Al4GaInPd4 (C2/m, no. 12), uniaxially strained by -3% along [001] by r2SCAN → volume 17 Å³ per atom
KIrS$_{2}$ (P$\bar{3}$m1, trigonal) by r²SCAN+SOC → volume 20 Å³ per atom
MgZn$_{5}$O$_{6}$ (P31m, trigonal) by PBEsol → volume 12 Å³ per atom
AgBi2In2Pd (F222) by mBEEF → volume 23 Å³ per atom
CaLaAgTe$_{3}$ (P2$_{1}$/m, monoclinic) by r2SCAN → volume 32 Å³ per atom
perovskite CaTiO$_{3}$ (Pnma, orthorhombic) by PET-OMAD-S+D3(BJ) (machine-learned potential) → volume 11 Å³ per atom; vs experimental value: volume = 11.17 Å³/atom (diffraction)
Cu$_{2}$Ga$_{2}$Al (P$\bar{3}$m1, trigonal) by LDA → volume 14 Å³ per atom
Pd$_{2}$PtAl$_{3}$ (P4/mmm, tetragonal) by PBEsol → volume 14 Å³ per atom
delafossite AgInO$_{2}$ (R$\bar{3}$m, rhombohedral), [1$\bar{1}$00] axis strained uniaxially by +2.4% by rMS-RPBEl → volume 15 Å³ per atom; vs experimental value: unstrained AgInO2 (R-3m): volume = 14.63 Å³/atom (diffraction)
Mg2CdZnO4 (P-4m2), +1% uniaxial strain along [001] by SevenNet-0 (machine-learned potential) → volume 13 Å³ per atom
CsHI$_{2}$ (I4/mcm, tetragonal) by rSCAN → volume 43 Å³ per atom
Lu2TeH4 (R-3m) by HSE06 → volume 13 Å³ per atom